Computed values

Crystal	Symmetry	Case	Theory	Remark	Result	measured
Ba2PdSn6	P-3m1	(10-10) surface, 11.9 Å film	hybrid DFT (HSE06)	-	calculated band gap 0.00 eV	-
aluminum vanadate	Pnc2	neutral vanadium monovacancy, 24-atom simulation cell	hybrid DFT (HSE06)	-	calculated widest gap near the Fermi level 1.826 eV; calculated gap between filled and empty levels 1.826 eV; net spin moment of the cell 5 μB; largest spin moment on one atom 0.829 μB	-
rubidium hafnium chloride	R-3	(10-11)-oriented surface, 11.6-Å-thick slab	N12-SX	-	ionization energy 7.77 eV	-
low-temperature orthorhombic lanthanum cuprate	-	Fe replacing Cu, 1 out of 4	r2SCAN+rVV10	-	density of states within about 0.4 eV of the Fermi level 0.108 states/eV per atom; spin polarisation near the Fermi level -19.14 %; net spin moment of the cell 3.586 μB; largest spin moment on one atom 3.406 μB	-
CaLa2InO	P4/mmm	-	DFT (r2SCAN)	-	lattice constant a 5.088 Å; lattice constant c 4.893 Å	-
NbRhAl2	P4/mmm	(110) surface, 4.1 Å film	DFT (r2SCAN)	-	density of states within about 0.2 eV of the Fermi level 0.428 states/eV per atom	-
WFeIr6	P4/mmm	neutral Ir antisite on the Fe site, 32-atom cell, chemical potentials of the pure elements	hybrid DFT (HSE06)	doubtful: it includes the strain energy of another functional's geometry	defect formation energy 1.40 eV	-
NbPt6Sn	P4/mmm	neutral H at an interstitial site, 32-atom simulation cell	MS-B86bl	-	density of states within about 0.4 eV of the Fermi level 0.590 states/eV per atom	-
SrCuSeF	P4/nmm	-	N12-SX	-	calculated band gap 2.34 eV	SrCuSeF (P4/nmm): band gap 2.8 eV (film, UV-vis-NIR optical transmission)
stannite Cu2CdGeSe4	I-42m	Ga substituting for Ge, 1 in 4	DFT (PBEsol)	-	substitution energy -0.67 eV	-
LiBeSb	Cmc2_1	Cd replacing Li, 1 out of 8	DFT (r2SCAN)	-	lattice constant a 4.214 Å; lattice constant b 7.302 Å; lattice constant c 6.839 Å; mean distance from the doped site to its 14 nearest neighbours 3.084 Å; change in volume per atom 3.614 %	-
Y2Ni2Ga	Immm	-	PET-OMat-S (machine-learned potential)	-	volume 18.6 Å³/atom	-
CoTiRhSe4	Cm	-	DFT (r2SCAN)	-	volume 18.7 Å³/atom	-
MnNi2Ga3	P4/mmm	-	MACE-MPA-0 (machine-learned potential)	-	energy of formation -0.30 eV/atom	-
orthorhombic CsO4I	Pnma	(001) surface, 14.4 Å film	r2SCAN+rVV10	-	ionization energy 7.59 eV	-
okayamalite (Ca2B2SiO7)	-	S replacing O (next to 2 B), 1 out of 28	DFT (PBEsol)	-	calculated widest gap near the Fermi level 4.440 eV; calculated gap between filled and empty levels 4.440 eV	-
FePt2	I4_1/amd	(001)-oriented surface, 11.5-Å-thick slab	DFT (r2SCAN)	doubtful	spin polarisation near the Fermi level -32.07 %	-
La2Sb	Pnma	-	hybrid DFT (HSE06)	doubtful: it includes the strain energy of another functional's geometry	energy of formation -0.99 eV/atom	La2Sb (I4/mmm): formation enthalpy -293.8 kJ/mol, or -1.015 eV/atom (300 K, direct-reaction isoperibol calorimetry)
Pt5Sn	C2/m	(100) surface, 8.3 Å film	hybrid DFT (HSE06)	-	work function 5.08 eV	-
Rb2CaZn2Se2S2	Cm	-	hybrid DFT (HSE06)	-	mean electron mass 0.26 m_e	-
Hf2Au2In	P4_2/mnm	(100)-oriented surface, 11.2-Å-thick slab	DFT (r2SCAN)	-	mean distance to the nearest neighbour 2.806 Å; distance between the film's outermost nuclei 9.806 Å; shortest distance between two atoms 2.709 Å	-
Zr2Ti4NbN7	Immm	Mn replacing Ti (site 1 of 2), with 25% manganese	mBEEF	-	density of states within about 0.4 eV of the Fermi level 0.373 states/eV per atom; spin polarisation near the Fermi level 1.15 %; net spin moment of the cell 4.244 μB; largest spin moment on one atom 4.165 μB	-
Y2FePt3Si4	C222	Ga replacing Si (site 1 of 3), 1 out of 12	MS-PBEl	doubtful: it includes the strain energy of another functional's geometry	substitution energy 0.00 eV	-
AuNiBi2	P-3m1	(10-10)-oriented surface, 15.0-Å-thick slab	hybrid DFT (HSE06)	doubtful	density of states within about 0.2 eV of the Fermi level 0.348 states/eV per atom	-
LiC2HO2	P-1	-	DFT (PBEsol)	-	calculated smallest direct gap 3.220 eV	-
Ca2Cu3Zn	P63/mmc	-	r2SCAN+rVV10	-	density of states within about 0.4 eV of the Fermi level 0.521 states/eV per atom	-
Ti11MoSe16	Pm	-	HSEsol	-	density of states within about 0.4 eV of the Fermi level 0.386 states/eV per atom	-
Lu3Ru2Ge3	Cmcm	-	HSE12s	-	calculated band gap 0.00 eV	-
Cd2SSe	I4_1/amd	(110)-oriented surface, 5.9-Å-thick slab	DFT (PBEsol)	-	surface energy 0.74 J/m2	-
Pd7SnGe2	I4/mmm	(100)-oriented surface, 8.0-Å-thick slab	DFT (PBEsol)	-	work function 4.65 eV	-
Pb4S2SeTe	P-1	neutral Li at an interstitial site, 32-atom cell, chemical potentials of the pure elements	SevenNet-0 (machine-learned potential)	-	defect formation energy -0.97 eV	-
CuAsSe2	Pnma	2D form, 2L	r2SCAN+rVV10	-	cleavage energy 0.61 J/m2	-